First-principles data

CdBe<sub>3</sub>SSe<sub>3</sub> in R3m was studied in GGA-PBEsol (remark: without LO-TO splitting), where its ω<sub>max</sub>(Γ) equals 536 cm⁻¹.
TiMoCo in Ima2 (biaxial ε<sub>∥</sub> = +1.2%, (100) plane) was studied in GGA-PBEsol, where its a equals 4.749 angstrom, its cell parameter along the b axis equals 5.913 angstrom, its unit cell dimension c equals 5.944 angstrom, its density equals 8.069 g/cm³, its mean nearest-neighbour distance equals 2.474 angstrom and its shortest Mo–neighbor distance in the first coordination shell equals 2.524 angstrom.
SnSi<sub>5</sub>C<sub>6</sub> in Cm was studied in PET-OMAD-S+D3(BJ) (machine-learned potential), where its minimum optical phonon frequency ω<sub>min</sub> at the Γ point (imaginary modes negative) equals 128.9 cm⁻¹.
Ti<sub>3</sub>MoAl<sub>8</sub> in Imm2 was studied in GGA-PBEsol, where its atomic volume equals 15 Å³/atom.
Sn<sub>2</sub>Ge<sub>2</sub>SSe<sub>3</sub> in Pm (ε<sub>biax</sub> = -3% in the (001) plane, all other strains zero) was studied in r2SCAN+rVV10, where its mean nearest-neighbour distance equals 2.567 angstrom, its shortest Se–neighbor distance in the first coordination shell equals 2.552 angstrom and its distance from Se to its farthest first-shell neighbor equals 2.764 angstrom.
Within r²SCAN, Mg<sub>2</sub>CdCaSe<sub>4</sub> in Cm (remark: doubtful) is found to have a hole effective mass (harmonic mean over directions) of 1.549 m_0.
Sb2GaP2As in Imm2 was studied in GGA-PBEsol, where its density equals 5.971 g/cm³, its mean nearest-neighbour distance equals 2.634 angstrom, its a equals 3.877 angstrom, its cell parameter along the b axis equals 16.41 angstrom, its unit cell dimension c equals 3.934 angstrom and its mean Sb-site bond distance (CN = 4) equals 2.710 angstrom.
Within GGA-PBE, KScPb<sub>2</sub>O<sub>6</sub> in Amm2 (remark: doubtful) is found to have a density of states within about 0.2 eV of the Fermi energy of 0.095 states/eV per atom.
Within GGA-PBE, cubic perovskite SrNbO<sub>3</sub> (ε<sub>biax</sub> = -2.25% in the (001) plane, all other strains zero) (remark: doubtful) is found to have a density of states within about 0.2 eV of the Fermi energy of 0.234 states/eV per atom.
A two-dimensional structure of W<sub>2</sub>SeTe<sub>3</sub> (under an in-plane biaxial strain of +1.5%) was studied in GGA-PBEsol (remark: doubtful: the gap is so narrow that the bands may be crossed or inverted), where its calculated E<sub>g</sub> equals 0.1 eV.
HgZnSTe in Pmm2 (-0.8% biaxial strain in the (001) plane) was studied in Stillinger-Weber (force field), where its strain energy E<sub>s</sub> equals 0.772 meV per atom and its mean biaxial stress (tension positive) equals -0.578 GPa.
In experiments on Ge (P63/mmc), the highest zone-centre phonon is 299 cm⁻¹ (4-layer polytype, powder, Raman). Within r²SCAN, lonsdaleite germanium (remark: without LO-TO splitting) is found to have an ω<sub>max</sub>(Γ) of 301 cm⁻¹.